{"compound": "CsNO3", "space_group": "P31", "method": "RPBE", "lattice constant a [Å]": 11.883, "lattice constant c [Å]": 8.144, "expt.": "a = 10.95, c = 7.716 Å (II (trigonal), 298 K)"}
{"compound": "InI", "space_group": "Cmcm", "system": "structure from r2SCAN with the rVV10 vdW correction", "method": "r2SCAN0", "calculated least direct gap [eV]": 2.42}
{"compound": "KNbO₃", "space_group": "Pm3̄m", "method": "AM05", "isotropic shear modulus [GPa]": 119, "isotropic Young's modulus [GPa]": 294, "isotropic Poisson's ratio": 0.236, "elastic constant C11 [GPa]": 408, "elastic constant C12 [GPa]": 74.6, "elastic constant C13 [GPa]": 74.6, "expt.": "C11 255 GPa (cubic, high-temperature cubic phase), C12 80 GPa (cubic perovskite)"}
{"compound": "pyrite-type RhSe₂", "space_group": "Pa3̄", "method": "PBE", "volume [Å³/atom]": 19, "expt.": "volume 17.84 Å³/atom (diffraction)"}
{"compound": "Ag2MoI4O14", "space_group": "C2/c", "method": "AM05", "volume [Å³/atom]": 15, "expt.": "volume 14.80 Å³/atom (293 K, diffraction)"}
{"compound": "alpha-As2Te3", "space_group": "C2/m", "method": "PBEsol", "calculated band gap [eV]": 0.2, "expt.": "band gap 0.43 eV"}
{"compound": "cubic Laves phase TmPt₂", "method": "PBE", "formation energy [eV/atom]": -1.1}
{"compound": "delafossite CuFeO₂", "space_group": "R3̄m", "method": "r2SCAN+D4", "volume [Å³/atom]": 11, "expt.": "volume 11.41 Å³/atom (diffraction)"}
{"compound": "EuGa₂Se₄", "space_group": "Fddd", "system": "structure from r2SCAN with the rVV10 vdW correction", "method": "HSE06", "calculated band gap [eV]": 2.1}
{"compound": "gray As", "method": "r2SCAN+D4", "lattice constant a [Å]": 3.751, "lattice constant c [Å]": 10.863, "expt.": "a = 3.76, c = 10.555 Å (arsenic structure, 299 K, X-ray diffraction)"}
{"compound": "Bi₂O₂Se", "space_group": "I4/mmm", "method": "LDA", "volume [Å³/atom]": 18, "expt.": "volume 18.49 Å³/atom (diffraction)"}
{"compound": "tellurantimony (Sb₂Te₃)", "method": "r2SCAN", "lattice constant a [Å]": 4.305, "lattice constant c [Å]": 31.958, "expt.": "a = 4.25 Å"}